Simulation summary

Task: estimate the PBEsol result for a free-standing 2D crystal of SnMoS4.
Answer: density of states within about 0.4 eV of the Fermi energy 0.369 states/eV per atom

Q: What does PBE give for Ga incorporated on the Ge sublattice (Ga_Ge) (site 3 of 3) in ordered Pd2Ge0.5Si0.5 (space group P-6) (substitution level 1/6)?
A: The density of states within about 0.4 eV of the Fermi energy is 0.261 states/eV per atom.

Q: What does PBE give for Ga substituting for Al (14-fold site) in Ni3CuAl4 (space group R-3m) (25% Ga)?
A: The density of states within about 0.4 eV of the Fermi energy is 0.335 states/eV per atom.

Task: estimate the WC result for In (space group Im-3m).
Answer: density of states within about 0.4 eV of the Fermi energy 0.496 states/eV per atom, polarization-averaged intraband plasma energy 9.841 eV and orientation-averaged ρλ product 7.571 10⁻¹⁶ Ω m²
Measurements on In (I4/mmm) find a plasma energy of 10.9 eV (unrestricted Drude plus two-Lorentz fit).

Task: estimate the rSCAN result for NbW2S6 (space group Cm) (remark: doubtful).
Answer: density of states within about 0.4 eV of the Fermi energy 0.307 states/eV per atom

Q: What does SCAN give for C14 zirconium dialuminide?
A: The density of states within about 0.4 eV of the Fermi energy is 0.326 states/eV per atom.

Task: estimate the r²SCAN result for Sc incorporated on the Hf sublattice (Sc_Hf) in cubic Laves phase HfZn2 (substitution level 1/8) (remark: doubtful).
Answer: density of states within about 0.4 eV of the Fermi energy 0.853 states/eV per atom

Task: estimate the RPBE result for MoCrAl (space group I4mm).
Answer: density of states within about 0.4 eV of the Fermi energy 0.796 states/eV per atom

Task: estimate the WC result for Ag incorporated on the Au sublattice (Ag_Au) in beta-Ti3Au (space group Pm-3n) (substitution level 1/8).
Answer: density of states within about 0.4 eV of the Fermi energy 1.156 states/eV per atom

Task: estimate the optB88-vdW result for Cd incorporated on the In sublattice (Cd_In) in ordered In0.5Ga0.5Te (space group R-3m) (substitution level 1/7).
Answer: density of states within about 0.4 eV of the Fermi energy 0.396 states/eV per atom

Q: What does r²SCAN give for a neutral interstitial C atom (C_i) in cobalt ditelluride (CoTe2) (space group Pnnm) (cell size N_atoms = 24)?
A: The density of states within about 0.4 eV of the Fermi energy is 0.669 states/eV per atom.

Task: estimate the LDA result for silicon carbide (SiC) (space group Ama2).
Answer: density of states within about 0.4 eV of the Fermi energy 0.177 states/eV per atom

Q: What does LDA give for a neutral Si vacancy defect (Vac_Si) (next to 4 C) in GeSi3C3Sn (space group P3m1) (cell size N_atoms = 32)?
A: The density of states within about 0.4 eV of the Fermi energy is 0.163 states/eV per atom.

Q: What does GFN1-xTB (tight binding) give for LiTi2O4 (space group I41/amd)?
A: The density of states within about 0.4 eV of the Fermi energy is 0.501 states/eV per atom.

Task: estimate the GFN1-xTB (tight binding) result for P substituting for Se (site 2 of 4) in NbW3S4Se4 (space group P3m1) (25% P) (remark: doubtful: the average over energy may be far from the value at the Fermi level itself, and can even change the other way).
Answer: density of states within about 0.4 eV of the Fermi energy 0.419 states/eV per atom

Q: What does SCAN give for Ta incorporated on the Nb sublattice (Ta_Nb) in C15 NbCr2 (25% Ta doping) (remark: doubtful)?
A: The density of states within about 0.4 eV of the Fermi energy is 0.913 states/eV per atom.